* Ni<sub>8</sub>O<sub>7</sub> (space group P-3m1): DFT (r2SCAN) average volume per atom 9.2 Å³/atom
* InHgAuPt<sub>3</sub> (space group C2/m): DFT (r2SCAN) average volume per atom 17.2 Å³/atom
* Mg<sub>38</sub>TeSe<sub>31</sub>S<sub>6</sub> (space group P-6): DFT (r2SCAN) average volume per atom 20.2 Å³/atom
* SnSe (space group Pnma): HSE06+D3 average volume per atom 25.1 Å³/atom [observed: SnSe (Fm-3m): volume 27.27 Å³/atom (diffraction)]
* PtNiK<sub>4</sub>C<sub>4</sub> (space group P-3m1): r2SCAN+rVV10 average volume per atom 22.5 Å³/atom
* Cu<sub>3</sub>PSe<sub>4</sub> (space group I-42m): DFT (r2SCAN) average volume per atom 20.4 Å³/atom [observed: Cu3PSe4 (Pmn21): volume 20.45 Å³/atom (diffraction)]
* ordered Hg<sub>0.5</sub>Zn<sub>0.5</sub>GaAsSe (space group Pm): r2SCAN+rVV10 average volume per atom 23.9 Å³/atom
* La2Th6PaS10 (space group C2/m): DFT (r2SCAN) average volume per atom 24.7 Å³/atom
* Ta<sub>2</sub>Ti<sub>5</sub>Si<sub>2</sub>N<sub>10</sub> (space group R-3m): DFT (r2SCAN) average volume per atom 10.1 Å³/atom
* spinel In<sub>5</sub>CuS<sub>8</sub>: r2SCAN+rVV10 average volume per atom 21.8 Å³/atom
* ordered IrAsTe<sub>0.375</sub>Se<sub>0.625</sub> (space group P1): r2SCAN+rVV10 average volume per atom 18.4 Å³/atom
* Y<sub>2</sub>PbO<sub>5</sub> (space group Pnma): DFT (r2SCAN) average volume per atom 14.2 Å³/atom
* LiRh3O6 (space group C2/m): DFT (r2SCAN) average volume per atom 11.4 Å³/atom
* Mg2Zr3N5 (space group C2/m): DFT (r2SCAN) average volume per atom 11.5 Å³/atom
* VBiO<sub>5</sub> (space group C2/c): r2SCAN+U average volume per atom 15.7 Å³/atom
* Mo<sub>2</sub>NbO<sub>6</sub> (space group P4<sub>2</sub>/mnm): r2SCAN+rVV10 average volume per atom 11.4 Å³/atom